DFT results

antifluorite Li2S (Fm-3m), neutral S vacancy, 48-atom cell, S-rich
functional: DFT (LDA)
defect formation energy: 4.9 eV

rhombohedral BiI3 (R-3), sheet, 2 layers
functional: r2SCAN+D3(BJ)
calculated minimum direct band gap: 2.853 eV
observed: bulk BiI3 (R-3): smallest direct gap = 1.96 eV (single crystal, spectroscopic ellipsometry)

Al3As4In(010) surface (Cm, no. 8), 8.2 Å film
functional: DFT-PBEsol
surface energy γ: 0.7 J m⁻²

Pd2GeSi (Pmc21)
functional: DFT-PBE
unit-cell edge length a: 3.496 Å
cell length b: 6.281 Å
c-axis lattice parameter: 5.765 Å
mass density: 8.226 g/cm3
mean NN distance: 2.484 Å
shortest interatomic distance d_min: 2.447 Å

Sb2SeTe2 (Pm, no. 6), two-dimensional (2D) nanosheet, 2 layers
functional: PBE+D3(BJ)
remark: doubtful
electron affinity: 4.6 eV

GeS2Se2Sn (P2/m, no. 10)
functional: PBE+D3(BJ)
average nearest-neighbor distance around Se (CN = 3): 2.609 Å
average nearest-neighbor distance around S (CN = 3): 2.540 Å

AsBeGeP (R3m, no. 160)
functional: PET-OMat-S (machine-learned potential)
isotropic shear modulus μ (Hill approximation): 47.90 GPa
Young's modulus (Voigt–Reuss–Hill average): 117.6 GPa
elastic stiffness constant C11: 138.7 GPa
elastic stiffness constant C12: 44.90 GPa
elastic stiffness constant C13: 31.72 GPa
elastic stiffness constant C33: 152.8 GPa

Au (Fm-3m)
functional: DFT-PBE
unit-cell edge length a: 4.157 Å
observed: a = 4.08 Å (fcc)

MgPb(100) surface (Pmma, no. 51), 8.0 Å film
functional: DFT (LDA)
work function: 3.7 eV

C54 titanium digermanide(100) surface, 8.7 Å film
functional: SevenNet-0 (machine-learned potential)
surface energy γ: 1.0 J m⁻²

CNZr2 (C2/m, no. 12)
functional: DFT (LDA)
average nearest-neighbor distance around Zr (CN = 6): 2.296 Å

As2Ga5P3 (R3m, no. 160)
functional: MACE-MPA-0 (machine-learned potential)
average volume per atom: 22 Å3/atom

HfO4W (Cmmm, no. 65)
functional: PET-OMAD-S (machine-learned potential)
remark: without LO-TO splitting
ω_max(Γ): 720 cm⁻¹

CdSeSn2Te2 (P21/m, no. 11)
functional: MACE-MPA-0 (machine-learned potential)
ΔH_f: -0.4 eV atom⁻¹

W3MoS6Se2 (Cm), sheet, 1 layer
functional: PBE+D3(BJ)
remark: doubtful
electron affinity: 4.0 eV

N2NbTi (I41/amd, no. 141), Ta at the Nb position, 25% Ta
functional: WC
near-Fermi-level density of states (DOS, window half-width ≈ 0.4 eV): 0.468 states/eV per atom

Ni5Pd (C2/m, no. 12)
functional: DFT-PBE
shortest interatomic distance d_min: 2.440 Å

1T-platinum diselenide
functional: PBE+D3(BJ)
unit-cell edge length a: 3.772 Å
c-axis lattice parameter: 4.824 Å
mass density: 9.861 g/cm3
mean NN distance: 2.526 Å
average nearest-neighbor distance around Se (CN = 3): 2.526 Å
observed: a = 3.724, c = 5.062 Å (trigonal, C6), density = 9.53 g/cm³

Cd5HgS6 (P3m1), P substituting for S (site 1 of 6), 1 in 18
functional: DFT-PBEsol
substitution energy E_sub: 2.4 eV

yttrium monochloride (R-3m, no. 166), two-dimensional (2D) nanosheet, 1 layer
functional: r2SCAN+D3(BJ)
energy of cleavage: 0.2 J m⁻²

SnSeS (P1), sheet, 1 layer
functional: HSE06@PBE
remark: doubtful
electron affinity: 5.0 eV

hexagonal cadmium sulfide(11-20) surface, 6.3 Å film
functional: PBE0@PBE
electron affinity: 3.5 eV
observed: CdS (P63mc): electron affinity = 4.5 eV (approximate value)

Ta2CuS4 (P3m1), P substituting for S (site 3 of 4), 1 in 16
functional: PBE+D3(BJ)
unit-cell edge length a: 3.331 Å
c-axis lattice parameter: 12.50 Å
doped-site bond distance d_avg, averaged over the 3 nearest neighbours: 2.454 Å
ΔV/V (per-atom volumes): -0.065 %

AlGa2N3 (P3m1, no. 156), neutral Al vacancy (site 1 of 2), 36-atom cell
functional: DFT-PBE
calculated largest gap near E_F: 1.481 eV
calculated energy gap between occupied and unoccupied states: 0.044 eV
observed: AlGa2N3 (alloy, P63mc): band gap = 4.09 eV (film, photoluminescence peak)

wurtzite silicon carbide
functional: DFT-r2SCAN
average volume per atom: 10 Å3/atom
observed: volume = 10.34 Å³/atom (diffraction)

MnS2 (Pa-3), (001) surface, 5.4 Å film
functional: DFT-PBEsol
remark: doubtful
near-Fermi-level density of states (DOS, window half-width ≈ 0.2 eV): 0.242 states/eV per atom
spin polarization ratio near the Fermi energy: -80.66 %

WMoSe2STe, sheet
functional: HSE06@PBE
remark: doubtful
ionization potential (IP): 5.7 eV

BiNa6Sb(11-20) surface (P-6m2, no. 187), 5.4 Å film
functional: DFT (LDA)
calculated minimum direct band gap: 0.403 eV

spinel CdCr2Se4 (Fd-3m), neutral Se interstitial, 28-atom cell
functional: rSCAN
calculated largest gap near E_F: 0.246 eV
calculated energy gap between occupied and unoccupied states: 0.000 eV
observed: undoped CdCr2Se4 (spinel, Fd-3m): optical gap = 1.32 eV (298 K, optical absorption edge)

Hg3SeTe4Zn2 (R3m, no. 160)
functional: MACE-MPA-0 (machine-learned potential)
bulk modulus B_0: 39 GPa

CrSi2-type tantalum digermanide(0001) surface, 4.5 Å film
functional: r2SCAN+rVV10
work function: 4.3 eV

Mg5Se7Zn2 (Immm, no. 71)
functional: DFT-r2SCAN
average volume per atom: 20 Å3/atom